Crystal, Space group, Method, Mean atomic volume [Å³ per atom], observed
orthorhombic Ga2Au5, #62, r2SCAN meta-GGA, 18.4, -
monoclinic Mn3Ca8N8, #12, r2SCAN meta-GGA, 16.1, -
RbNdW2O8, C2/c, r2SCAN meta-GGA, 14.0, -
tetragonal W2CdCaO8, #82, r2SCAN meta-GGA, 12.7, -
Sr2CrO4, Immm, r2SCAN+U, 13.0, Sr2CrO4 (Pna21): volume 14.80 Å³/atom (diffraction)
CaGa2P2, P63/mmc, r2SCAN meta-GGA, 20.9, -
Rh2InTe, P21/c, r2SCAN meta-GGA, 18.9, -
orthorhombic CdY4S2, #63, r2SCAN meta-GGA, 25.1, -
monoclinic MoBe35Se36, #8, r2SCAN meta-GGA, 18.0, -
CuGeAsSe, Pca21, r2SCANh, 21.6, -
tetragonal GaCo4Mn3, #139, r2SCAN meta-GGA, 11.7, -
orthorhombic magnesium metaborate, #60, HSE06 hybrid DFT, 9.9, -
trigonal Ac2PbI2, #164, r2SCAN+rVV10, 44.3, -
orthorhombic BiGd3O4Br4, #38, r2SCAN meta-GGA, 21.6, -
orthorhombic DyRb5O4, #59, r2SCAN meta-GGA, 25.1, -
orthorhombic Pd2B, #58, DFT (PBEsol), 12.4, volume 12.47 Å³/atom (diffraction)
zircon-type LuVO4, I41/amd, r2SCAN meta-GGA, 12.8, "volume 12.80 Å³/atom (298 K, diffraction)"
monoclinic HgAg2GeTe3S, #8, HSE06+D3, 28.0, -
rhombohedral Hf2CN, #166, DFT (PBEsol), 11.8, -
SrCaYRuO6, P21, r2SCAN meta-GGA, 13.2, -
monoclinic Ti7ScLa24O48, #8, r2SCAN+U, 16.1, -
Nb12O29, C2/m, r2SCAN meta-GGA, 14.1, volume 13.96 Å³/atom (diffraction)
tetragonal In8NiCa2, #123, r2SCAN meta-GGA, 23.5, -
Ba7Al4Ge9, Fmm2, r2SCAN+rVV10, 28.7, -